r2SCAN meta-GGA run on TiIrBi [F-43m, No. 216] finished: volume = 20.5 Å³/atom
r2SCAN meta-GGA run on SrMg2H6 [P4/mmm, No. 123] finished: volume = 12.7 Å³/atom
r2SCAN meta-GGA run on ScPd2Cd [Fm-3m, No. 225] finished: volume = 17.2 Å³/atom
r2SCAN meta-GGA run on Y2Pt2Al [C2/c, No. 15] finished: volume = 20.8 Å³/atom
r2SCAN meta-GGA run on CuInSeS [R3m, No. 160] finished: volume = 23.0 Å³/atom
r2SCAN meta-GGA run on V4Mo3Al [P4/mmm, No. 123] finished: volume = 14.3 Å³/atom
r2SCAN meta-GGA run on K3Pa2UN6 [C2/m, No. 12] finished: volume = 17.7 Å³/atom
r2SCAN meta-GGA run on Ta3Al [Pm-3n, No. 223] finished: volume = 17.4 Å³/atom
r2SCAN meta-GGA run on Zr2Pd3 [I4/mmm, No. 139] finished: volume = 17.8 Å³/atom
r2SCAN meta-GGA run on Ca4MgAg [P4/mmm, No. 123] finished: volume = 33.0 Å³/atom
r2SCAN meta-GGA run on CaPdGe [P-62m, No. 189] finished: volume = 19.6 Å³/atom
r2SCAN+rVV10 run on C20H14O2 [P-1, No. 2] finished: volume = 9.2 Å³/atom; vs measured: volume 9.61 Å³/atom (150 K, diffraction)
r2SCAN meta-GGA run on RhIr2Al3 [P4/mmm, No. 123] finished: volume = 13.3 Å³/atom
r2SCAN+rVV10 run on CsCeS2 [P63/mmc] finished: volume = 31.4 Å³/atom
r2SCAN meta-GGA run on Tl2GeBr2F2 [I4/mmm, No. 139] finished: volume = 24.5 Å³/atom
r2SCAN+rVV10 run on RbGaZrCl6 [P-31c, No. 163] finished: volume = 32.0 Å³/atom
r2SCAN+U run on Na3Fe2O6 [C2, No. 5] finished: volume = 11.4 Å³/atom
r2SCAN+rVV10 run on CoC4N2H4Cl2 [Cmmm, No. 65] finished: volume = 11.3 Å³/atom; vs measured: volume 11.60 Å³/atom (180 K, diffraction)
r2SCAN+U run on Pb2Mn2CrO9 [P-1, No. 2] finished: volume = 13.1 Å³/atom; vs measured: volume 12.99 Å³/atom (diffraction)
r2SCAN meta-GGA run on Zr3CoAl3Ge2 [P-62m, No. 189] finished: volume = 16.9 Å³/atom
r2SCAN+U run on triplite-type Co2(PO4)F [C2/c] finished: volume = 11.1 Å³/atom
r2SCAN+rVV10 run on Ag2Sn3Br8 [C2/m, No. 12] finished: volume = 31.8 Å³/atom
r2SCAN+rVV10 run on CsCuPaTe4 [P2_1/m, No. 11] finished: volume = 32.9 Å³/atom
r2SCAN meta-GGA run on ordered In0.75Ga0.25 [Pmmn, No. 59] finished: volume = 24.9 Å³/atom